First-principles data

Q: What does TM give for PbTe (lead telluride) (space group P6_3/mmc) ((11-20) plane strained biaxially by +1.2%)?
A: The volume is 34.6 Å³ per atom.
Experimentally, unstrained PbTe (Fm-3m) has a volume of 33.60 Å³/atom (diffraction).